Formula	Space group	Case	Theory	Remark	Result	observed
rhombohedral Sc$_{2}$InGaO$_{6}$	R3, rhombohedral	-	MACE-MPA-0 (machine-learned potential)	-	formation energy -2.74 eV/atom	-
rhombohedral NbO4Ti	R-3m	on the lattice of HfNbO4	DFT-PBE	-	density of states within about 0.2 eV of the Fermi level 0.737 states/eV per atom; spin polarisation near the Fermi level 98.66 %; largest spin moment on one atom 0.518 μB	-
tetragonal BaSrCl$_{4}$	P4/mmm, tetragonal	-	PET-MAD-S 1.6 (machine-learned potential)	-	formation energy -2.92 eV/atom	-
alpha-quartz SiO$_{2}$	P3$_{1}$21, trigonal	pressure: 5 GPa	PET-MAD-S 1.6 (machine-learned potential)	without LO-TO splitting	highest zone-center phonon 1118 cm-1	SiO2 (P3221) at ambient pressure: highest zone-centre phonon 1157 cm⁻¹ (1.5 K, infrared reflectivity fit)
rhombohedral BaAl$_{2}$SnO$_{6}$	R32, rhombohedral	pressure: 1.5 GPa	rigid-ion Morse (force field)	-	volume 11.0 Å³/atom	-
trigonal GaAlN$_{2}$	P3m1, trigonal	ε$_{biax}$ = -2.4% in the (11$\bar{2}$0) plane	BLYP	-	mean electronic relative permittivity 4.901; long-wavelength refractive index (mean over directions) 2.214	Al0.5Ga0.5N (alloy, P63mc): electronic permittivity 4.4 (film, in the basal plane, infrared ellipsometry)
La2PdCuSb4	P-4m2	+4.5% shear strain between [110] and [001]	DFT-PBEsol	-	calculated band gap 0.00 eV	-
rhombohedral Li$_{3}$CaMnN$_{3}$	R$\bar{3}$, rhombohedral	-	DFT (r2SCAN)	-	electron effective mass 1.66 m_e	-
hexagonal HfWAl	P$\bar{6}$m2, hexagonal	-	PW91	-	volume 17.9 Å³/atom	-
monoclinic ZrTiTa$_{4}$Si$_{12}$	P2, monoclinic	-	PET-MAD-S 1.6 (machine-learned potential)	-	formation energy -0.48 eV/atom	-
trigonal Zr$_{10}$SiAsSb$_{6}$	P$\bar{3}$1m, trigonal	+1% [0001] uniaxial strain	SevenNet-0 (machine-learned potential)	-	energy relative to the unstrained cell 0.461 meV/atom; uniaxial stress, positive in tension 0.660 GPa	-
K2Si2O5	I41/a	-2% biaxial strain in the (110) plane	PBE+D3	doubtful	hole mass (harmonic mean over directions) 4.828 m_e	-
In4ISe2S	Cm	-	DFT-PBE	-	formation energy -0.34 eV/atom	-
orthorhombic Cu$_{2}$InAlO$_{4}$	Imm2, orthorhombic	-	SevenNet-0+D3(BJ) (machine-learned potential)	-	bulk modulus 148 GPa	-
tetragonal LiH$_{2}$N	I$\bar{4}$, tetragonal	-	PBE+D3(BJ)	-	volume 7.4 Å³/atom	volume 8.13 Å³/atom (diffraction)
orthorhombic MgZnO$_{2}$	Pmn2$_{1}$, orthorhombic	ε = +3% along [010], all other strain components zero	mBJ	-	electron effective mass 0.41 m_e	-